Calculated properties

At the DFT (PBEsol) level, ZnCdMgO3 in Cm (Cm ordering, 50% unlike pairs) shows an a-axis length of 12.33 Å, a unit cell dimension b of 3.349 Å, a unit cell dimension c of 7.983 Å, a ρ of 5.222 g/cm^3 and an average nearest-neighbor distance ⟨dNN⟩ of 2.005 Å. According to DFT (PBE), Zr2LaNaO6 in Fm-3m has an a-axis length of 8.285 Å, a ρ of 5.144 g/cm^3 and an average nearest-neighbor distance ⟨dNN⟩ of 2.243 Å. According to DFT (PBEsol), In3AlSbAs3 in R3m has a volume of 28 Å³/atom. According to r²SCAN+rVV10, Cr3Zr4N7 in C2/m has an electronic density of states near the Fermi level (within about 0.4 eV) of 0.299 states/eV per atom, a spin polarization near the Fermi level of 16.56 % and a largest atomic spin magnetic moment of 3.048 Bohr magnetons. At the DFT-LDA level, NbRuBa2O6 in Fm-3m shows a calculated energy gap of 0.0 eV. According to DFT (PBE), NiCo2MoSi8 in R3m has an electronic density of states near the Fermi level (within about 0.4 eV) of 0.332 states/eV per atom. According to DFT (PBE), TaTiCSi in R3m has a calculated energy gap of 0.0 eV. According to MACE-MPA-0 (machine-learned potential), a sheet of CrBr3 (+1% biaxial strain in its plane) has an energy difference ΔE with respect to the unstrained lattice of 1.237 meV per atom and an average in-plane stress (tensile positive) of 0.424 N/m. At the DFT (PBE) level, CaCO3 in Pnma (ε_[001] = +2%, uniaxial) shows an electron band mass of 1.37 mₑ. As measured, HfSrO3 (Pnma) has a band gap of 6.1 eV (film, spectroscopic ellipsometry). According to DFT (PBEsol), tetragonal HfSrO3 has a calculated lowest direct bandgap of 4.083 eV. According to DFT (PBE), Ni9Li7Sb8 in Fm-3m has a formation energy of -0.4 eV/atom. At the r²SCAN+rVV10 level, PtZrSe4 in P-3m1 shows a volume of 24 Å³/atom. Experimentally, unstrained Ti (P63/mmc) has a band gap of 0 eV (a metal, no gap). According to DFT (PBE), alpha-Ti in P6_3/mmc ((0001) plane strained biaxially by +2.4%) has a calculated energy gap of 0.0 eV. According to RPBE, GaPSe4 in I-4 (ε_biax = -3.6% in the (001) plane, all other strains zero) has an electron band mass of 0.89 mₑ. At the r2SCAN meta-GGA level, HfZr2TiN4 in C2/m shows a minimum first-shell distance around Hf of 2.211 Å and a longest Hf–neighbour distance in the first coordination sphere of 2.216 Å. According to DFT (PBEsol), Ti3ScN4 in Cmmm has an electronic density of states near the Fermi level (within about 0.2 eV) of 0.372 states/eV per atom. According to PBE+D3(BJ), AlSbP2Br2 in P2/m (P = 2 GPa) has a calculated energy gap of 0.0 eV. According to HSE06 hybrid DFT, a freestanding sheet of PtS2 has a calculated energy gap of 2.7 eV. According to GFN1-xTB (tight binding), Ga2PAs in Pmn2_1 (ε_biax = +2% in the (001) plane, all other strains zero) has a lowest Γ-point phonon frequency excluding acoustic modes (imaginary reported as negative) of 64.98 cm⁻¹. According to DFT (PBE), NiMnPI in P3m1 (using the MnZnPI cell parameters) has an average nearest-neighbor distance ⟨dNN⟩ of 2.437 Å and a ⟨dNN⟩ (Ni site, 4-fold coordination) of 2.312 Å. At the DFT (PBEsol) level, AsMn2SbO6 in R3m (+3% biaxial strain in the (0001) plane, other dimensions held) shows a magnetic moment of 0.8 μ_B/atom. According to DFT (PBEsol), Ge7Si5 in P3m1 (ε_biax = +3% in the (10-10) plane, all other strains zero) has an energy difference ΔE with respect to the unstrained lattice of 21.84 meV per atom and an average in-plane stress (tensile positive) of 5.123 GPa. According to AM05, TiWTaN3 in P-6 has an electronic density of states near the Fermi level (within about 0.4 eV) of 0.153 states/eV per atom. At the DFT (PBE) level, a freestanding sheet of TiS2 shows an average in-plane Young's modulus of the sheet of 73.86 N/m.